First-principles data

| crystal | space group | case | observed | theory | volume [A^3/atom] |
|---|---|---|---|---|---|
| B2 CoFe | - | +2.4% biaxial strain parallel to (110) | unstrained CoFe (Pm-3m): volume 11.66 Å³/atom (diffraction) | rev-vdW-DF2 | 12 |
| rhombohedral Ga2Al3N5 | R3m, no. 160 | -3.6% biaxial strain parallel to (0001) | - | DFT (r2SCAN) | 10 |